Ge3N8Si3 (C2, #5), ε_biax = +2.4% in the (010) plane by DFT-PBE -> calculated VBM–CBM gap 2.46 eV
Sn2SSe, sheet, +1.6% uniaxial strain in its plane, at right angles to a shortest lattice vector by DFT-PBE -> calculated VBM–CBM gap 1.01 eV
tantalum niobium carbide (TaNbC) (P-3m1, #164), (11-20) plane strained biaxially by +1.5%, remaining dimensions unchanged by DFT-HSE06 -> calculated VBM–CBM gap 0.00 eV
Br2Cl3Cs2IPb2 (Pmm2, #25), ε_biax = +1% in the (001) plane by PBEsol0 -> calculated VBM–CBM gap 2.95 eV
Ge2Si (C2/m), +0.5% biaxial strain in the (010) plane by DFT-PBE -> calculated VBM–CBM gap 0.32 eV
SnMoO4F2 (Pmmm) by DFT-PBE -> calculated VBM–CBM gap 0.00 eV
lanthanum scandium aluminum oxide (La2ScAlO6) (P4/mcc, #124) by LAK -> calculated VBM–CBM gap 3.95 eV
rutile TiO2 (P42/mnm) by GFN1-xTB (tight binding) -> calculated VBM–CBM gap 1.49 eV; vs experiment: band gap = 3.05 eV (rutile)
wurtzite InP (P63mc), -3% biaxial strain in the (11-20) plane by GW (G0W0 from PBE) -> calculated VBM–CBM gap 1.40 eV; vs experiment: InP (P63mc): band gap = 1.42 eV (nanostructure, 300 K, photoluminescence)
zinc selenide, ε_biax = +1.5% in the (001) plane by HSE06@PBE -> calculated VBM–CBM gap 2.25 eV; vs experiment: unstrained ZnSe (zincblende, F-43m): band gap = 2.82 eV (direct)
FeOCl-type zirconium nitride iodide by PBE+D3(BJ) -> calculated VBM–CBM gap 1.25 eV
cubic perovskite lead zirconate by HSEsol -> calculated VBM–CBM gap 3.38 eV
CLi4SrTe (R3m, #160), under an applied pressure of 3 GPa by r²SCANh -> calculated VBM–CBM gap 0.62 eV
intermetallic Mn2Pt3Ni3 (Pmmm, #47) by DFT-PBEsol -> calculated VBM–CBM gap 0.00 eV
tetragonal BaTiO3 (P4mm) by DFT-HSE06 -> calculated VBM–CBM gap 3.29 eV; vs experiment: band gap = 3.3 eV (tetragonal)
YAl5N6 (R32), on the lattice of ScAl5N6 by PBE0 -> calculated VBM–CBM gap 4.51 eV
SnSe (P63mc) by r²SCAN+rVV10 -> calculated VBM–CBM gap 0.75 eV; vs experiment: SnSe (Pnma): band gap = 0.9 eV (indirect)
FeSi-type GeRu, ε_biax = +1% in the (111) plane by DFT-PBEsol (remark: doubtful: the gap is so narrow that the bands may be crossed or inverted) -> calculated VBM–CBM gap 0.11 eV; vs experiment: unstrained GeRu (B20 cubic, P213): band gap = 0.15 eV (ceramic, electrical resistivity)
CNV2 (P4/mmm, #123), ε_biax = -2.4% in the (110) plane by DFT-PBEsol -> calculated VBM–CBM gap 0.00 eV
cadmium sulfide (P6_3mc, #186), at the lattice parameters of CdSe by DFT-HSE06 -> calculated VBM–CBM gap 1.92 eV; vs experiment: unstrained CdS (wurtzite, P63mc): band gap = 2.41 eV (direct)
H2CdGeO4 (Pm), -0.5% biaxial strain in the (001) plane by HSE06@PBE -> calculated VBM–CBM gap 3.02 eV
strontium manganese arsenide (SrMn2As2) (P-3m1, #164), ε_biax = -1.6% in the (0001) plane by BLYP -> calculated VBM–CBM gap 0.00 eV
barium tin sulfide (BaSnS3) (P6_3/mmc, #194) by HSE06+D3(BJ) -> calculated VBM–CBM gap 1.32 eV
WTiO4 (Cmmm), +2.25% uniaxial strain along [001] by MS2 -> calculated VBM–CBM gap 0.00 eV